How well do first-principles methods describe C6H6BFO2 (P21/c)?

Volume
- expt.: 10.13 Å³/atom (294 K, diffraction)
- expt.: 9.74 Å³/atom (100 K, diffraction)
- calculated, rVV10: 9.381 Å³/atom
- calculated, HSE06+D3: 9.618 Å³/atom
- calculated, r²SCAN+rVV10: 9.14 Å³/atom
- calculated, r²SCAN+D3(BJ): 9.293 Å³/atom